DFT results

PBEsol predicts that Mn2Co (space group Fmmm) has a mean atomic volume of 10.6 Å3/atom. PET-MAD-S 1.6 (machine-learned potential) predicts that SnSi2Ge3 (space group Cm) (Cm order with 44% unlike pairs) has a VRH shear modulus G of 37.51 GPa and an E_VRH of 94.72 GPa. PET-MAD-S 1.6 (machine-learned potential) predicts that hexagonal ZnS (+0.75% (10-10) biaxial strain) has a mean atomic volume of 19.8 Å3/atom. As measured, unstrained ZnS (P63mc) has a volume of 19.81 Å³/atom (diffraction). AM05 predicts that LiRu2CuO6 (space group R32, #155) has a mean atomic volume of 9.9 Å3/atom. PET-OMat-S (machine-learned potential) predicts that PbSi3C2Ge2 (space group P3m1) has a VRH shear modulus G of 51.35 GPa, an E_VRH of 128.8 GPa, a stiffness matrix element C11 of 146.6 GPa, a stiffness matrix element C12 of 56.97 GPa, a stiffness matrix element C13 of 43.63 GPa and a stiffness matrix element C33 of 209.5 GPa. PBEsol gives MgZnSSe (space group P3m1, #156) (ε_[0001] = +0.8%, uniaxial) a lattice parameter a of 3.973 angstrom, a c-axis length of 13.21 angstrom, a density of 3.692 g/cm3, a mean nearest-neighbour (NN) spacing of 2.402 angstrom, a shortest Se–X distance (X in the first shell) of 2.448 angstrom and a maximum first-shell Se–neighbour separation r_max of 2.587 angstrom. LDA gives alpha-Si3N4 (space group P31c, #159) (uniaxially strained by +2.4% along [0001], zero transverse strain) a CBM effective mass of 0.75 mₑ. Measurements on Si3N4 (amorphous) find an electron mass of 0.5 m_e (film, approximate value). PBE predicts that TbNi3Al9 (space group R32, #155) has a mean atomic volume of 16.2 Å3/atom. r2SCAN predicts that HfZrO4 (space group P21/m, #11) (remark: doubtful: it includes the strain energy of another functional's geometry) has a ΔHf of -3.83 eV/atom. HSEsol gives CrNbO4 (space group I-4m2, #119) a highest spin moment of any atom of 2.885 Bohr magnetons. PET-MAD-S 1.6 (machine-learned potential) gives TaNb3N4 (space group P-6m2, #187) (ε_[11-20] = -0.8%, uniaxial) a mean atomic volume of 10.6 Å3/atom. PBEsol predicts that GaAl3O6 (space group R3, #146) (ε_[11-20] = -2%, uniaxial) (remark: doubtful) has a directionally averaged hole effective mass (harmonic mean) of 1.691 mₑ. r2SCAN gives ZnFeO2 (space group P4/mmm, #123) (using the CdFeO2 cell parameters) an electronic density of states near the Fermi level (within about 0.2 eV) of 0.373 states/eV per atom, an average vF of 3.872 10⁵ m/s, a spin polarisation of the electronic states near the Fermi level of -54.68 % and a highest spin moment of any atom of 3.473 Bohr magnetons. PBE predicts that TaNb4CN4 (space group P3m1, #156) (strained +4.5% in shear between [11-20] and [0001]) has an electronic density of states near the Fermi level (within about 0.2 eV) of 0.305 states/eV per atom, a strain energy per atom of 12.71 meV atom⁻¹ and a shearing stress (τ) of 8.148 GPa. r²SCAN+rVV10 predicts that Ge2OF2 (space group C2/m, #12) (-1% (001) biaxial strain) has a lattice parameter a of 8.537 angstrom, a c-axis length of 4.785 angstrom, a density of 4.342 g/cm3, a shortest Ge–X distance (X in the first shell) of 1.893 angstrom and a lattice strain Δd/d0 of the (001) planes of 0.549 %. PET-OMat-S (machine-learned potential) gives HfCu2Al (space group P4mm) a VRH shear modulus G of 46.20 GPa, an E_VRH of 123.3 GPa, a stiffness matrix element C11 of 150.1 GPa, a stiffness matrix element C12 of 115.7 GPa, a stiffness matrix element C13 of 104.3 GPa and a stiffness matrix element C33 of 166.2 GPa. RPBE gives BaPtSi3 (space group I4mm, #107) (ε_[001] = -0.5%, uniaxial) a calculated bandgap of 0.00 eV. Measurements on unstrained BaPtSi3 (BaNiSn3 type, I4mm) find a band gap of 0 eV (a metal, no gap). PBEsol predicts that Hf2N2O (space group Cc) has a mean atomic volume of 12.3 Å3/atom. MACE-MPA-0 (machine-learned potential) gives wurtzite LiCl (-1.6% (0001) biaxial strain) a mean atomic volume of 21.1 Å3/atom. As measured, unstrained LiCl (Fm-3m) has a volume of 17.00 Å³/atom (diffraction). LDA gives Ba2TiSnO6 (space group P4/mmm, #123) (ε_[100] = +1.5%, uniaxial) a mean atomic volume of 13.2 Å3/atom. HSE06@PBE predicts that GaAlO3 (space group R3, #146) has a calculated minimum direct energy gap of 5.393 eV. Experiment gives GaAlO3 (alloy, R-3c) a band gap of 6.45 eV (film, XPS energy-loss onset). MACE-MPA-0 (machine-learned potential) gives rhombohedral AgBiSe2 a softest optical mode frequency at q = 0 (negative if unstable) of 55.79 cm⁻¹. r2SCAN predicts that KTaO3 (space group Pnma) has a ΔHf of -2.67 eV/atom. Experiment gives KTaO3 (perovskite, Pm-3m) a formation enthalpy of -1408 kJ/mol (powder, calorimetry). PBE predicts that Pb4Sn2S4TeSe (space group Amm2, #38) has a CBM effective mass of 0.47 mₑ. PBE gives ZnSeO4 (space group Pnma, #62) a mean atomic volume of 13.3 Å3/atom. PBEsol gives Ga4NPAs2 (space group I-4, #82) a mean atomic volume of 18.6 Å3/atom. PW91 predicts that zinc-blende CdS (space group F-43m) has a mean atomic volume of 25.6 Å3/atom. Experiment gives CdS (F-43m) a volume of 24.81 Å³/atom (diffraction). PBEsol predicts that HfZr2Se6 (space group P-3m1, #164) has a mean atomic volume of 22.6 Å3/atom. PW91 predicts that WSe3 (space group Pm-3m) (remark: doubtful: it includes the strain energy of another functional's geometry) has a total energy with respect to the P4/ncc structure of 321.1 meV atom⁻¹. PBE predicts that AgCu2Br3 (space group Cmcm, #63) has a directionally averaged hole effective mass (harmonic mean) of 8.162 mₑ. PBE predicts that TaNb3C2N2 (space group Pmm2, #25) (-2.25% (100) biaxial strain) has a maximum first-shell C–neighbour separation r_max of 2.214 angstrom and a lattice strain Δd/d0 of the (100) planes of 1.573 %. HSE06@PBE predicts that GeSiN2O (space group Cm) (-3% uniaxial strain along [100]) has a calculated minimum direct energy gap of 4.972 eV.